Simulation summary

Compound, Space group, System, Functional, Result, experiment
51R-SiC, R3m, -, non-SCC DFTB (tight binding), volume 10.5 Å^3/atom, "volume 10.34 Å³/atom (51-layer polytype, diffraction)"
Ti₂CN, No. 187, -, DFT-LDA, density of electronic states g(E) within roughly 0.2 eV on either side of the Fermi level 0.355 states/eV per atom, -
NaCl-type InTe, -, (001) plane strained biaxially by -1%, r²SCAN, volume 30.0 Å^3/atom, unstrained InTe (Fm-3m): volume 29.22 Å³/atom (diffraction)
In₃AlGa₂N₆, No. 157, -1.5% [0001] uniaxial strain, GGA-PBE, electron effective mass m* 0.11 mₑ, -
TiOF, No. 166, -, SCAN, density of electronic states g(E) within roughly 0.2 eV on either side of the Fermi level 0.626 states/eV per atom; spin polarization around the Fermi energy 100 %; largest local magnetic moment (spin contribution) 0.955 μ_B, -
Ti₄ZnGaC₂, No. 187, -, vdW-DF2, volume 14.7 Å^3/atom, -
Fe₄GeSi₃, No. 146, (0001) plane strained biaxially by +3%, MACE-MPA-0 (machine-learned potential), strain energy Es 21.42 meV atom⁻¹; average in-plane stress (tensile positive) 9.421 GPa, -
Zn₂InAlO₅, No. 194, (0001) plane strained biaxially by +1%, WC, volume 11.6 Å^3/atom, -
α-cristobalite SiO2, P41212, -, r2SCAN+D4, volume 13.7 Å^3/atom, "volume 14.27 Å³/atom (296 K, diffraction)"
GeC, P63/mmc, -, DFT-LDA, formation energy 0.88 eV per atom, -
NaLaVO₄, No. 107, -, PET-OMat-S (machine-learned potential), K0 122 GPa, -
ZnCuO₂, No. 99, -, DFT-LDA, Fermi-surface average of vF 5.212 10⁵ m/s, -